* tetragonal manganese platinum nickel nitride (Mn₆PtNiN₂) (P4/mmm): RPBE density of states within about 0.2 eV of the Fermi energy 1.180 states/eV per atom
* SrPbTi2O6 (P4/mmm), -2% uniaxial strain along [001]: PBE E$_{strain}$ 4.014 meV per atom, stress along the uniaxial loading direction (positive for tension) -5.261 GPa
* ordered Sn$_{0.625}$Ge$_{0.375}$O (Cm, monoclinic), at 1.5 GPa: LDA atomic volume 15.0 A^3/atom
* ordered W$_{0.5}$Mo$_{0.5}$N (P6$_3$/mmc, hexagonal), -0.75% biaxial strain in the (0001) plane: PET-OMat-S (machine-learned potential) E$_{strain}$ 2.718 meV per atom, ⟨σ$_∥$⟩ (tension positive) -5.771 GPa
* K$_3$NiFeO$_4$ (Cmcm, orthorhombic): r²SCAN largest local magnetic moment (spin contribution) 2.720 Bohr magnetons
* NbWO$_4$ (Cmmm, orthorhombic), +2.4% biaxial strain in the (001) plane: PBE density of states within about 0.2 eV of the Fermi energy 0.510 states/eV per atom, E$_{strain}$ 21.19 meV per atom, ⟨σ$_∥$⟩ (tension positive) 11.85 GPa
* Ni$_4$HCl (P2/m, monoclinic): PET-OMat-S (machine-learned potential) B$_0$ 92 GPa
* KAgO (I4/mmm): SevenNet-0 (machine-learned potential) E$_{form}$ -0.84 eV atom⁻¹
* TaNbW2 (P2/m), -3% uniaxial strain along [100]: PBE density of states within about 0.2 eV of the Fermi energy 0.654 states/eV per atom
* HfTi$_2$WO$_8$ (Imm2, orthorhombic): r²SCAN total magnetic moment per atom 0.17 μB per atom
* ordered Mg$_2$Cd$_{0.5}$Hg$_{0.5}$As$_2$ (Pm, monoclinic): PBEsol ⟨d⟩ from the Hg site to its 7 NNs 2.830 angstrom
* ordered Hf$_{0.5}$Zr$_{0.5}$O$_2$ (C2/m, monoclinic): PBE a 11.95 angstrom, cell length b 3.603 angstrom, length of lattice vector c 6.241 angstrom, theoretical density 8.378 g/cm³, average nearest-neighbor distance 2.196 angstrom, interaxial angle β in the conventional cell 100.0 deg
* Ti$_3$Sn (Pm$\bar{3}$m, cubic), +1.5% uniaxial strain along [001]: PBEsol density of states within about 0.2 eV of the Fermi energy 1.364 states/eV per atom, average Fermi velocity 1.925 10⁵ m/s, E$_{strain}$ 0.229 meV per atom, stress along the uniaxial loading direction (positive for tension) 0.343 GPa
* MgZnGaAl3O8 (R3m), -0.8% biaxial strain in the (0001) plane: HSE06@PBE calculated lowest direct bandgap 5.865 eV
* V$_2$Pd$_2$Ag (Cmcm, orthorhombic): PBE a 14.09 angstrom, cell length b 4.808 angstrom, length of lattice vector c 4.495 angstrom
* L12 Pd$_3$Sn, +1% uniaxial strain along [111]: PBEsol (remark: without LO-TO splitting) top zone-centre optical mode 207 cm⁻¹
* wurtzite ZnTe (P6$_3$mc, hexagonal): bond-order (force field) B$_0$ 59 GPa [expt.: ZnTe (F-43m): bulk modulus 51 GPa]
* YV$_3$O$_6$ (R3, rhombohedral): PET-OMat-S (machine-learned potential) atomic volume 11.5 A^3/atom
* ordered Hf$_{0.25}$Zr$_{0.75}$O$_2$ (C222, orthorhombic): PBEsol effective mass of electrons 0.61 m_0
* SnGe2S3 (C2/m): PBEsol (remark: doubtful: it includes the strain energy of another functional's geometry) E$_{form}$ -0.32 eV atom⁻¹
* orthorhombic La$_2$TiO$_5$, +1.6% uniaxial strain along [100]: PBEsol atomic volume 15.3 A^3/atom [expt.: unstrained La2TiO5 (Pnma): volume 15.32 Å³/atom (diffraction)]
* CoCu (P2/m, monoclinic): MEAM (force field) atomic volume 11.6 A^3/atom
* La4N3F3 (P2/m): r²SCAN harmonic average of the effective mass of holes over crystal directions 1.563 m_0
* ScAl$_3$O$_6$ (Pm, monoclinic), on the lattice of GaAl3O6: rSCAN effective mass of electrons 0.50 m_0
* CoMnAs$_2$ (Pmn2$_1$, orthorhombic): PBE total magnetic moment per atom 0.30 μB per atom
* K4ZnP2 (R-3m), +1.5% shear strain between [0001] and [1-100]: r²SCAN effective mass of electrons 0.30 m_0
* α-quartz SiO$_2$ (P3$_2$21, trigonal), -1% biaxial strain in the (0001) plane: non-SCC DFTB (tight binding) E$_{strain}$ 0.597 meV per atom, ⟨σ$_∥$⟩ (tension positive) -0.794 GPa
* Ir$_3$Te$_5$Se (Cm, monoclinic): LAK density of states within about 0.2 eV of the Fermi energy 0.186 states/eV per atom
* HfTiZr2O8 (I-42m), +0.75% biaxial strain in the (110) plane: PBE E$_{strain}$ 0.416 meV per atom, ⟨σ$_∥$⟩ (tension positive) 0.957 GPa
* AgCuAl$_2$Se$_4$ (I$\bar{4}$, tetragonal): HSE06 calculated band-gap energy 2.19 eV
* Sr$_2$ScNbO$_6$ (P4/mmm, tetragonal): PW91 (remark: doubtful) harmonic average of the effective mass of holes over crystal directions 1.496 m_0
* ordered Hf$_{1.5}$Zr$_{1.5}$Al$_3$C$_5$ (P3m1, trigonal): PBE density of states within about 0.4 eV of the Fermi energy 0.090 states/eV per atom